With HISS, we obtain for a nanosheet of strontium diiodide in R-3m (1 layer thick) an IP of 8.0 eV.
Calculations on TiCaF5 in C2/c with r²SCAN yield an a-axis length of 9.077 angstrom, a lattice constant b of 6.605 angstrom and a c-axis lattice parameter of 7.662 angstrom. Experiment gives it b = 6.614 Å (single crystal, X-ray diffraction, on the paper's own axes).
With HSE06, we obtain for Zn substituting for Tl in KTlSe3 in Cmc21 (1 in 8) (remark: doubtful: it includes the strain energy of another functional's geometry) a substitution energy of 1.2 eV.
Calculations on the (101) facet of Pd2Ti3 in P4/mmm (thickness t = 8.4 Å) with PBEsol yield a magnetic moment per atom of 0.3 μB/atom.
With r²SCAN, we obtain for V_Ni[0] (next to 4 Ni and 8 Pt) in Ni5Pt4Mn in P4/m (30-atom supercell) a mean density of states in a window of roughly ±0.4 eV centred on E_F of 0.871 states/eV per atom, a spin polarization P close to the Fermi level of -44.87 %, a net spin magnetisation per cell of 26.68 Bohr magnetons and a maximum spin magnetic moment on a single atom of 3.761 Bohr magnetons.
With r2SCAN+D3(BJ), we obtain for SbAs3 in Fdd2 a mean density of states in a window of roughly ±0.4 eV centred on E_F of 0.102 states/eV per atom.
With r2SCAN+rVV10, we obtain for Si_O (site 1 of 2) in Rh2O3(II)-type iron sesquioxide (1 in every 24 substituted) (remark: doubtful: it includes the strain energy of another functional's geometry) a substitution energy of -0.2 eV.
Calculations on Zn substituting for Cd (site 3 of 4) in Cd4Hg3Te7 in C2 (1 in 8) with PBEsol yield a substitution energy of 0.0 eV.
Calculations on WSiGe in Amm2 with PET-OMAD-S (machine-learned potential) yield an E_form of 0.0 eV per atom.
With PBEsol, we obtain for CdZnMg2Te4 in I-4 an electron effective mass of 0.13 m0.
Calculations on Al substituting for Ta in Ta2O5 in Pmmn (12.5% Al) with r²SCAN (remark: doubtful: the moment doesn't fit the electron count, so bands are partly filled on this k-mesh) yield a net spin magnetisation per cell of 1.75 Bohr magnetons and a maximum spin magnetic moment on a single atom of 0.992 Bohr magnetons.
Calculations on the (101) facet of AlAg6 in I4/mmm (thickness t = 8.7 Å) with PBEsol yield a surface energy of 1.2 J/m².
With PBEsol, we obtain for Cu2Hf in P6/mmm a computed band gap of 0.0 eV.
With r²SCAN, we obtain for a (010) surface slab of AlAg5La6 (~8 Å thick ({110} of the parent cubic lattice), outermost Ag replaced by Mg) (remark: doubtful) a mean density of states in a window of roughly ±0.2 eV centred on E_F of 1.151 states/eV per atom.
Calculations on Sb_In[0] in InAgAu2Sb in P3m1 (30-atom supercell) with HSE06 yield a mean density of states in a window of roughly ±0.4 eV centred on E_F of 0.327 states/eV per atom.
Calculations on Br_I (5-fold site) in LaCs3I6 in P42/m (1 in every 24 substituted) with HISS yield a computed largest eigenvalue gap in the neighborhood of the Fermi level of 4.695 eV and a computed energy gap between occupied and unoccupied states of 4.695 eV.
With HISS, we obtain for AlNi3Co3Nb in Amm2 a mean density of states in a window of roughly ±0.4 eV centred on E_F of 0.247 states/eV per atom, a spin polarization P close to the Fermi level of -3.88 % and a maximum spin magnetic moment on a single atom of 1.814 Bohr magnetons.
With r²SCAN, we obtain for Sr3PdGa3 in P-1 an a-axis length of 4.432 angstrom, a lattice constant b of 6.312 angstrom and a c-axis lattice parameter of 14.91 angstrom.
Calculations on V_Si[0] (site 4 of 4) in GeSi2 in Amm2 (36-atom supercell) with HISS yield a computed energy gap between occupied and unoccupied states of 0.164 eV.
Calculations on the (001) surface of La3Co in Pnma (13.0 Å film) with AM05 (remark: doubtful: it includes the strain energy of another functional's geometry) yield a surface energy of 1.1 J/m².
Calculations on the (100) facet of Ni2Ir8V in C2/m (thickness t = 6.5 Å) with HSE06 yield a computed band gap of 0.0 eV.
Calculations on the (001) facet of indium metal in P4132 (thickness t = 6.0 Å) with PBEsol yield a work function φ of 4.0 eV. In the lab, In (I4/mmm) shows a work function of 4.09 eV (polycrystal, photoelectric effect).
With BLYP+D3(BJ), we obtain for LaFI2 in P63/mmc a harmonic mean of the directional hole effective masses of 0.583 m0, a G_VRH of 19.45 GPa, an E_VRH of 49.48 GPa, an elastic constant C11 of 80.37 GPa and an elastic constant C12 of 37.11 GPa.
With EAM (force field), we obtain for Al5CuCo in R3m (remark: doubtful: it relaxed to a cell whose proportions differ from the given one's by over 8%) a G_VRH of 37.27 GPa, an E_VRH of 98.45 GPa, an elastic constant C11 of 153.3 GPa, an elastic constant C12 of 71.18 GPa, an elastic constant C13 of 60.03 GPa and an elastic constant C33 of 137.9 GPa.
Calculations on a (110) surface slab of BiAu (roughly 10 angstroms thick) with optB88-vdW yield a computed band gap of 0.0 eV.
With rev-vdW-DF2, we obtain for Ni4Cu4Ru in I4/mmm a magnetic moment per atom of 0.4 μB/atom.
With optB88-vdW, we obtain for the (101) facet of Fe4TaHf5 in P4/mmm (thickness t = 9.2 Å) a mean density of states in a window of roughly ±0.2 eV centred on E_F of 0.819 states/eV per atom.
Calculations on In_Rh[0] in InRh2Mg in P4/mmm (32-atom simulation cell, with respect to the elemental phases) with PBEsol yield a formation enthalpy of 1.2 eV.
Calculations on Sc6Ir3RhCu2 in Cm with SevenNet-0 (machine-learned potential) yield a G_VRH of 23.05 GPa, an E_VRH of 65.10 GPa, a highest zone-center phonon frequency of the computed cell of 199.4 1/cm, an energy relative to the composition-weighted average of Sc3Ir2Cu and Sc3Rh2Cu in their Cmmm forms of -7.231 meV per atom, a ν_H of 0.412 and a speed of sound (longitudinal, polycrystalline) of 4.214 km/s.
Calculations on the (100) facet of ZnAuSrSi2 in I-4m2 (thickness t = 4.3 Å) with r²SCAN yield an average nearest-neighbor distance of 2.591 angstrom, a slab thickness between the outermost nuclei of 2.372 angstrom and a closest atom–atom distance of 2.382 angstrom.
With BEEF-vdW, we obtain for Sb_Te in AlGaTeS in P3m1 (1 in every 9 substituted) (remark: doubtful: the moment doesn't fit the electron count, so bands are partly filled on this k-mesh) a net spin magnetisation per cell of 0.555 Bohr magnetons and a maximum spin magnetic moment on a single atom of 0.071 Bohr magnetons.
With BEEF-vdW, we obtain for the (110) facet of FeNi3 in P4/mmm (thickness t = 3.5 Å) a mean density of states in a window of roughly ±0.2 eV centred on E_F of 1.328 states/eV per atom, a spin polarization P close to the Fermi level of -72.60 % and a maximum spin magnetic moment on a single atom of 2.955 Bohr magnetons.